With PBEsol, we obtain for RhO2 [#141] a ρ_calc of 6.341 g/cc, a ⟨d_NN⟩ of 1.966 Å, a lattice parameter a of 3.853 Å, a lattice constant c of 9.520 Å and a shortest Rh nearest-neighbor distance of 1.966 Å. In experiments on RhO2 (tetragonal, P42/mnm), the density is 7.2 g/cm³ (298 K).
With PET-OMat-S (machine-learned potential), we obtain for MgCd2ZnO4 [#47] (at 3 GPa) a volume per atom of 11.8 Å3/atom.
Calculations on β-Lu2Si2O7 with LDA yield a calculated band-gap energy of 4.54 eV. As measured, it has an optical gap of 7.15 eV (10 K, exciton peak in synchrotron VUV luminescence excitation).
Calculations on NbWAl10 [#149] with rSCAN yield a formation enthalpy of -0.22 eV per atom.
Calculations on MgAl2SiO6 [#164] (biaxial ε_∥ = -3%, (0001) plane) with PBE+D3(BJ) yield a volume per atom of 9.7 Å3/atom.
With MACE-MPA-0 (machine-learned potential), we obtain for CaIn2 [#194] a formation enthalpy of -0.45 eV per atom.
With PBEsol+D3, we obtain for sphalerite-type CdTe (biaxial ε_∥ = +1.5%, (001) plane) an E(ε) − E(0) of 1.670 meV atom⁻¹ and an avg. in-plane stress (+ = tension) of 0.572 GPa.
Calculations on ordered Hf0.5Zr0.5Se2 [#59] with LDA yield a volume per atom of 22.6 Å3/atom.
Calculations on Cs6NiCdO2 [#187] (biaxial ε_∥ = -1.5%, (10-10) plane) with MACE-MPA-0 (machine-learned potential) yield an E(ε) − E(0) of 0.691 meV atom⁻¹ and an avg. in-plane stress (+ = tension) of -0.151 GPa.
With LDA, we obtain for Ta4RuS8 [#164] (remark: doubtful: it includes the strain energy of another functional's geometry) a formation enthalpy of -1.11 eV per atom.
With r2SCAN, we obtain for In2GaAlO6 [#8] (biaxial ε_∥ = +1%, (001) plane) a maximum first-shell In–neighbour separation r_max of 2.307 Å and an out-of-plane strain ε_⊥ for the (001) orientation of -0.854 %.
Calculations on Pb2BiNbO6 [#25] with HSEsol yield a calculated E_g (direct) of 2.474 eV.
With PBEsol, we obtain for Ge11Si [Cm] (-1% biaxial strain in the (010) plane) (remark: doubtful: the gap is so narrow that the bands may be crossed or inverted) a calculated E_g (direct) of 0.103 eV.
Calculations on half-Heusler TaFeSb (-1.5% strain applied along the [110] axis) with PBE (remark: doubtful) yield an average electron effective mass of 0.34 m₀.
With PBE+D3(BJ), we obtain for AlPO4 [#82] an average electron effective mass of 0.54 m₀.
Calculations on NbTaMo2 [P4/mmm] with PET-OMAD-S (machine-learned potential) (remark: without LO-TO splitting) yield a maximum zone-center phonon frequency (no LO-TO splitting) of 244 cm-1.